Simulation summary

We ran DFT (r2SCAN) on α-LiGaO2 and found that its ε_elec from r2SCAN is 3.46. Experiment gives LiGaO2 (Pna21) an electronic permittivity of 3.02 (along c, by spectroscopic ellipsometry).
When W7S30 (P1) is calculated with DFT (r2SCAN), the ε_elec from r2SCAN is 6.81.
When tetragonal ordered In0.5Ga0.5As (I-42d) is calculated with DFT (r2SCAN), the ε_elec from r2SCAN is 12.64.
When orthorhombic KZnH3 (P2_12_12_1) is calculated with DFT (r2SCAN), the ε_elec from r2SCAN is 2.95.
When orthorhombic NaAlO2 (Pnma) is calculated with DFT (r2SCAN), the ε_elec from r2SCAN is 2.58.
We ran DFT (r2SCAN) on chalcopyrite MgSiSb2 and found that its ε_elec from r2SCAN is 10.92.
We ran DFT (r2SCAN) on triclinic Na2BiS2 (P-1) and found that its ε_elec from r2SCAN is 5.72.
When ilmenite-type MgSnO3 is calculated with DFT (r2SCAN), the ε_elec from r2SCAN is 3.57.